{"compound": "VNbC2", "space_group": "P-6m2", "system": "(11-20) surface, film 7.3 angstroms in thickness", "method": "r2SCAN", "work function [eV]": 3.58}
{"compound": "3R-molybdenum ditelluride", "system": "two-dimensional (2D) nanosheet, number of layers: 3", "method": "HSE06@PBE", "remark": "doubtful", "electron affinity [eV]": 3.47, "experimental value": "MoTe2 (P63/mmc): electron affinity = 4.14 eV (film, 5.6 nm, UPS valence edge combined with the Tauc gap)"}
{"compound": "NbZrCN", "space_group": "P4/mmm", "system": "(110) surface, film 6.7 angstroms in thickness", "method": "PBEsol", "density of states within about 0.2 eV of the Fermi level [states/eV per atom]": 0.423}
{"compound": "CsCl-type VFe", "system": "(110) surface, film 8.0 angstroms in thickness", "method": "PBEsol", "magnetic moment [μB per atom]": 0.07}
{"compound": "Sn4S5Te3", "space_group": "Cm", "method": "PBE+D3(BJ)", "lattice constant a [Å]": 25.29, "lattice constant b [Å]": 3.804, "lattice constant c [Å]": 6.605, "β of the conventional cell [°]": 103.2}
{"compound": "In3GaP4", "space_group": "Cm", "method": "HSE06", "calculated band gap [eV]": 1.48, "experimental value": "In0.75Ga0.25P (P63mc): band gap = 1.6 eV (nanostructure, 10 K, photoluminescence assigned to band-to-band emission)"}
{"compound": "lanthanum tantalate", "space_group": "P2/c", "system": "(010) surface, film 17.0 angstroms in thickness", "method": "HSE06@PBE", "ionization energy [eV]": 7.89}
{"compound": "Mo2Se3Te", "space_group": "P3m1", "system": "neutral Mo vacancy (next to 3 Se and 3 Te), 24 atoms/cell", "method": "r²SCAN+rVV10", "remark": "doubtful: the moment doesn't fit the electron count, so bands are partly filled on this k-mesh", "net spin moment of the cell [μB]": 0.734, "largest spin moment on one atom [μB]": 0.089}
{"compound": "ScPdZnAl", "space_group": "F-43m", "method": "PBEsol", "remark": "doubtful: it includes the strain energy of another functional's geometry", "formation energy [eV per atom]": -0.67}
{"compound": "Mg3ZnO4", "space_group": "R-3m", "system": "(11-20) surface, film 6.0 angstroms in thickness", "method": "HSE06", "calculated smallest direct gap [eV]": 2.936}
{"compound": "Ti2GaC MAX phase", "system": "substitutional B impurity at the C site, x_B = 25%", "method": "revTPSS", "density of states within about 0.4 eV of the Fermi level [states/eV per atom]": 0.453}
{"compound": "Bi2Te2S", "space_group": "R3m", "system": "sheet, 3 layers", "method": "PBEsol", "remark": "doubtful", "electron affinity [eV]": 4.23}
{"compound": "HfSSe", "space_group": "P3m1", "system": "two-dimensional (2D) nanosheet, number of layers: 2", "method": "PBE+D3(BJ)", "calculated smallest direct gap [eV]": 1.562}
{"compound": "LaCu2In", "system": "slab model of the (110) surface, thickness of about 7 Å, with substitution of the outermost In by Sc", "method": "PBEsol", "density of states within about 0.2 eV of the Fermi level [states/eV per atom]": 1.059}
{"compound": "ScInN2", "space_group": "P4/mmm", "system": "(110) surface, film 6.8 angstroms in thickness", "method": "r2SCAN", "ionization energy [eV]": 3.84}
{"compound": "GeSi2N4", "space_group": "P21/m", "system": "substitutional C impurity at the N site (site 2 of 4), substitution level 1/16", "method": "PBE+D3", "net spin moment of the cell [μB]": 0.999, "largest spin moment on one atom [μB]": 0.363}
{"compound": "Mg6Al3BS12", "space_group": "Pm", "method": "PBE0", "calculated band gap [eV]": 4.56}
{"compound": "K2AgBiSb2", "space_group": "P-4m2", "system": "neutral Ag vacancy, 24 atoms/cell", "method": "PBEsol", "mean outward shift of the defect site's first shell of neighbours [Å]": 0.158, "largest shift of a host atom [Å]": 0.159}
{"compound": "H4CdZnO4", "space_group": "P2/m", "method": "MACE-MPA-0+D3(BJ) (machine-learned potential)", "remark": "without LO-TO splitting", "highest zone-center phonon [cm⁻¹]": 3715}
{"compound": "scandium(III) telluride", "space_group": "R-3m", "method": "PBE+D3(BJ)", "volume [Å³ per atom]": 28.4, "experimental value": "Sc2Te3 (Fddd): volume = 29.41 Å³/atom (298 K, diffraction)"}
{"compound": "C14 HfAl2", "space_group": "P63/mmc", "system": "(10-10) surface, 13.5 Å film", "method": "r2SCAN", "work function [eV]": 3.90}
{"compound": "Nb2AsP", "space_group": "Pc", "system": "(010) surface, 9.6 Å film", "method": "PET-OMAD-S (machine-learned potential)", "surface energy [J/m²]": 1.99}
{"compound": "Mg2ZnCd5O8", "space_group": "Pm", "method": "MACE-MPA-0+D3(BJ) (machine-learned potential)", "shear modulus (Hill average) [GPa]": 23.10, "Young's modulus (Hill average) [GPa]": 64.54, "highest zone-centre vibration of the computed cell [cm⁻¹]": 533.3, "energy of mixing from MgZn3O4 and MgCd3O4 in the Pm structure [meV/atom]": 5.364, "Poisson's ratio (Hill average)": 0.397, "longitudinal speed of sound in a polycrystal [km/s]": 4.882}
{"compound": "Zr2TaC3", "space_group": "P-3m1", "system": "(10-10) surface, film 8.4 angstroms in thickness", "method": "LDA", "work function [eV]": 3.85}
{"compound": "Zn6Ga2AlBN8", "space_group": "P1", "method": "PBE+D3(BJ)", "formation energy [eV per atom]": -0.29}
{"compound": "BST50", "space_group": "Cm", "system": "neutral Ti vacancy (site 1 of 2), 30 atoms/cell", "method": "PBEsol", "mean outward shift of the defect site's first shell of neighbours [Å]": 0.119, "largest shift of a host atom [Å]": 0.185}
{"compound": "InGaAsSb", "space_group": "P3m1", "system": "(11-20) surface, film 6.4 angstroms in thickness", "method": "B3LYP", "electron affinity [eV]": 3.88}
{"compound": "InGaAlP3", "space_group": "Cm", "system": "(010) surface, film 8.0 angstroms in thickness", "method": "HSE06@PBE", "calculated band gap [eV]": 2.16}
{"compound": "hafnium germanate", "space_group": "Cmmm", "method": "PBEsol", "calculated widest gap near the Fermi level [eV]": 1.399, "calculated gap between filled and empty levels [eV]": 1.399}
{"compound": "L12 TiPd3", "system": "(111) surface, film 8.9 angstroms in thickness", "method": "MACE-MPA-0 (machine-learned potential)", "surface energy [J/m²]": 1.50}
{"compound": "TiGeSi", "space_group": "Fdd2", "system": "(100) surface, film 6.2 angstroms in thickness", "method": "r2SCAN", "remark": "doubtful: it includes the strain energy of another functional's geometry", "surface energy [J/m²]": 1.88}
{"compound": "ZrSnSe4", "space_group": "C2/m", "system": "sheet, 1 layer", "method": "vdW-DF-cx", "density of states within about 0.2 eV of the Fermi level [states/eV per atom]": 0.207}